Simulation summary

Crystal & Space group & System & Functional & Remark & Result & observed \\
\hline
Ta7Co6 & R-3m & - & DFT-PBEsol & - & mass per unit volume 14.87 g/cc; mean nearest-neighbor separation 2.532 angstrom; lattice constant a 4.909 angstrom; unit-cell edge length c 26.00 angstrom; first-shell ⟨d⟩ at the Ta site 2.816 angstrom & - \\
HfTiSiGe & Pmmm, No. 47 & - & DFT-PBEsol & doubtful & average Fermi velocity 3.760 10⁵ m/s & - \\
ZnPbO2 & P4mm, No. 99 & - & rev-vdW-DF2 & - & cell volume per atom 16.4 Å³ per atom & - \\
NaLiIn2Te2 & P-3m1, No. 164 & - & PET-OMat-S (machine-learned potential) & - & cell volume per atom 29.7 Å³ per atom & - \\
BiSbS3 & - & sheet, +3% biaxial strain in its plane & HSE06@PBE & doubtful & ionization potential (IP) 6.63 eV & - \\
K3BiO3 & P213 & -2.25% biaxial strain in the (111) plane, other dimensions held & DFT-PBEsol & - & mean nearest-neighbor separation 2.315 angstrom; shortest O–neighbor distance in the first coordination shell 2.062 angstrom; longest O bond length in the first coordination shell 2.066 angstrom & - \\
Bi3AsSeTe5 & Cm & - & DFT-r2SCAN & - & mass per unit volume 7.045 g/cc; mean nearest-neighbor separation 2.936 angstrom; lattice constant a 21.03 angstrom; unit-cell edge length b 4.286 angstrom; unit-cell edge length c 7.474 angstrom; conventional unit-cell parameter β 96.92 degrees & - \\
LaAlTa2O8 & C2 & +2% biaxial strain in the (100) plane & DFT-PBE & - & cell volume per atom 13.9 Å³ per atom & - \\
GeSi4 & R-3m, No. 166 & under uniaxial strain of -1.5% in the [1-100] direction & Tersoff (force field) & - & total energy per atom referenced to zero strain 2.013 meV/atom; stress along the uniaxial loading direction (positive for tension) -2.099 GPa & - \\
cubic LaAlO3 & Pm-3m & - & DFT-r2SCAN & - & computed band gap 4.04 eV & LaAlO3 (perovskite): band gap 5.6 eV (d-state bandgap) \\
SnGeS2 & Pmn2_1, No. 31 & external pressure of 4 GPa & rVV10 & - & longest S bond length in the first coordination shell 2.670 angstrom; change in cell volume -9.218 % & - \\
SnPt2Se6 & P-3m1, No. 164 & under biaxial strain of +3% in the (0001) plane, other dimensions fixed & r2SCAN+D3(BJ) & - & N(E) within ~0.2 eV of E_F 0.105 states/eV per atom; total energy per atom referenced to zero strain 23.80 meV/atom; average in-plane stress (tensile positive) 5.291 GPa & - \\
Al4P2AsSb & Cm, No. 8 & - & DFT-PBEsol & without LO-TO splitting & ω_max(Γ) 426 cm^-1 & - \\
TiYAl2O6 & P4/mmm, No. 123 & - & DFT-PBE & - & mass per unit volume 4.810 g/cc; mean nearest-neighbor separation 1.975 angstrom; lattice constant a 3.683 angstrom; unit-cell edge length c 7.296 angstrom; mean distance between the titanium site and the 12 closest atoms 2.576 angstrom & - \\
CuO & P42/mmc & at 4 GPa & DFT-PBE & - & cell volume per atom 10.9 Å³ per atom & CuO (C2/c) at ambient pressure: volume 10.13 Å³/atom (diffraction) \\
CdI2 & - & sheet, -1% biaxial strain in its plane & DFT-r2SCAN & doubtful & directionally averaged hole effective mass (harmonic mean) 0.810 m_0 & - \\
BaSiN2 & P3m1, No. 156 & using the PbSiN2 cell parameters & PBE+D3(BJ) & - & mean nearest-neighbor separation 1.909 angstrom; mean distance between the barium site and the 3 closest atoms 2.382 angstrom & - \\
SrGeTeSe6 & P312, No. 149 & - & SevenNet-0 (machine-learned potential) & - & cell volume per atom 29.8 Å³ per atom & - \\
NaBiHf2O6 & P4/mmm & at 5 GPa & DFT-r2SCAN & - & change in cell volume -2.589 % & - \\
PdAu7 & Cmmm, No. 65 & under uniaxial strain of -1% in the [100] direction & EAM (force field) & - & cell volume per atom 16.7 Å³ per atom & - \\
Mg2TiGeO6 & R3, No. 146 & +1.5% equibiaxial strain in (0001) & DFT-PBE & - & computed band gap 3.13 eV & - \\
InAl2N3 & P3m1 & -4.5% biaxial strain in the (0001) plane & PBE0@PBE & - & computed minimum direct band gap 2.671 eV & - \\
In2SeS & - & sheet & MACE-MPA-0 (machine-learned potential) & without LO-TO splitting & ω_max(Γ) 260 cm^-1 & - \\
TiMoSSe3 & P3m1, No. 156 & -1% equibiaxial strain in (0001) & PBE+D3(BJ) & - & lattice constant a 3.286 angstrom; unit-cell edge length c 24.86 angstrom; mass per unit volume 5.898 g/cc; mean nearest-neighbor separation 2.489 angstrom; shortest Se–neighbor distance in the first coordination shell 2.520 angstrom; longest Se bond length in the first coordination shell 2.551 angstrom & - \\
Se & Pm-3m & - & SCAN & - & computed band gap 0.00 eV & Se (hexagonal selenium, P3121): band gap 1.8 eV (quoted experimental value) \\
TiO2-II & - & +1.5% equibiaxial strain in (100) & MACE-MPA-0 (machine-learned potential) & - & total energy per atom referenced to zero strain 4.076 meV/atom; average in-plane stress (tensile positive) 4.085 GPa & - \\
HfTi3O8 & Pmmm, No. 47 & under uniaxial strain of +0.8% in the [010] direction & PET-OMAD-S+D3(BJ) (machine-learned potential) & - & total energy per atom referenced to zero strain 0.814 meV/atom; stress along the uniaxial loading direction (positive for tension) 3.075 GPa & - \\
HfRu2VO8 & P-4m2, No. 115 & - & PET-OMat-S (machine-learned potential) & - & bulk modulus B 168 GPa & - \\
cubic PbTiO3 & Pm-3m & - & DFT-r2SCAN & - & cell volume per atom 12.2 Å³ per atom & PbTiO3 (P4mm): volume 12.66 Å³/atom (90 K, diffraction) \\
WMoN2 & P3m1, No. 156 & -2% equibiaxial strain in (10-10) & DFT-PBE & - & computed band gap 0.00 eV & - \\
NaNbO2 & P6_3/mmc, No. 194 & - & PET-OMat-S (machine-learned potential) & - & stiffness matrix element C44 44.74 GPa & - \\
Fe2CoPd & P4/mmm, No. 123 & shear strain of +1.5% between the [100] and [001] directions & DFT-PBEsol & - & magnetic moment per atom 1.84 μ_B/atom & - \\